First-principles data

1. ordered TaCoSi₀.₅Ge₀.₅ (Pm): HSE06 volume 14.1 Å³ per atom
2. pyrite-type SiP2 (Pa-3): r2SCAN volume 15.6 Å³ per atom [experimental value: volume 15.28 Å³/atom (diffraction)]